Calculated properties

compound  symmetry  system  theory  remark  result  experiment
tetragonal BaHf2O6Pb  P4/mmm  -  DFT (PBEsol)  without LO-TO splitting  top zone-centre optical mode 801 1/cm  -
orthorhombic InN3Y2  Immm  -  MS2  doubtful  hole eff. mass (directional harmonic avg.) 0.616 m_e  -
rhombohedral CHfNNb  R3m  -0.5% strain applied along the [0001] axis  DFT (PBE)  -  strain averaged over the two transverse directions 0.130 %  -
monoclinic Br6PbSi  C2  -  B3PW91  -  theoretical energy gap 3.30 eV  -
tetragonal ZnZr2  I4/mmm  -  r2SCAN meta-GGA  -  theoretical energy gap 0.00 eV  -
trigonal Ga5InN6  P31m  under biaxial strain of -1% in the (10-10) plane  GFN1-xTB (tight binding)  -  energy relative to the unstrained structure 1.549 meV atom⁻¹; average in-plane stress (σxx + σyy)/2 (tensile > 0) -1.874 GPa  -
monoclinic GeN2OSi  Cm  -3% strain applied along the [100] axis  HSE06@PBE  -  theoretical energy gap 4.97 eV  -
corundum-type O3Ti2  R-3c  under biaxial strain of +2% in the (0001) plane  DFT (PBEsol)  -  volume 10.4 Å^3/atom  unstrained O3Ti2 (R-3c): volume 10.44 Å³/atom (diffraction)
SnGePb4  P3m1  at 1.5 GPa  r2SCAN meta-GGA  -  N(E) within ~0.2 eV of EF 0.182 states/eV per atom  -
orthorhombic MoPt2Si3  Pmc21  +3% strain applied along the [100] axis  LAK  -  N(E) within ~0.4 eV of EF 0.184 states/eV per atom  -
orthorhombic HfNi3Sn3Ti2  Imm2  +1.6% strain applied along the [001] axis  DFT (PBE)  -  hole eff. mass (directional harmonic avg.) 0.807 m_e; energy relative to the unstrained structure 2.515 meV atom⁻¹; uniaxial normal stress (compression negative) 2.846 GPa  -
monoclinic ordered Ga0.75Al0.25P0.75As0.25  Cm  under biaxial strain of -1.5% in the (010) plane  DFT (PBE)  doubtful  effective mass of electrons 0.13 m_e  -
tetragonal ordered Ba0.5Ca0.5RuO3  I-42m  cell parameters taken from SrCaRu2O6  DFT (PBE)  -  avg. NN distance rNN 2.100 angstrom; ⟨dNN⟩ (Ba site, 8-fold coordination) 2.706 angstrom  -
monoclinic AuO7P2Sb  C2  -  DFT-LDA  doubtful: it includes the strain energy of another functional's geometry  formation energy -1.78 eV/atom  -
cubic Hf3N4  I-43d  -  PET-MAD-S 1.6 (machine-learned potential)  -  compression modulus 143 GPa  Hf3N4 (phase not stated): bulk modulus 227 GPa
antifluorite GeMg2  -  -  DFT (PBE)  -  volume 22.1 Å^3/atom  -
monoclinic ordered HgS0.125Se0.375Te0.5  C2/m  -  DFT (PBEsol)  -  formation energy -0.07 eV/atom  -
monoclinic ordered Ge0.25Si0.75O2  C2  under biaxial strain of +2% in the (001) plane  RPBE  -  theoretical energy gap 4.83 eV  -
cubic perovskite AlBiO3  Pm-3m  -  DFT (PBEsol)  -  theoretical direct gap Eg,dir 1.908 eV  -
GeZr2O6  C222  on the lattice of GeTi2O6  DFT (PBE)  doubtful  hole eff. mass (directional harmonic avg.) 3.529 m_e  -
orthorhombic Al2MgO4  Imma  -  DFT (PBEsol)  -  formation energy -3.05 eV/atom  Al2MgO4 (spinel, Fd-3m): formation enthalpy -2288 kJ/mol (298 K)
orthorhombic ordered Zr0.25Ti0.75O2  C222  -1% strain applied along the [001] axis  GFN1-xTB (tight binding)  doubtful  hole eff. mass (directional harmonic avg.) 3.684 m_e  -
cubic BaLiNbO6Ti  F-43m  -  DFT (PBEsol)  -  frequency of the lowest Γ-point optical mode (negative values denote imaginary frequencies) -211.2 1/cm  -
monoclinic Be3S4Se2Zn3  Cm  +0.5% strain applied along the [001] axis  DFT (PBEsol)  -  hole eff. mass (directional harmonic avg.) 0.402 m_e  -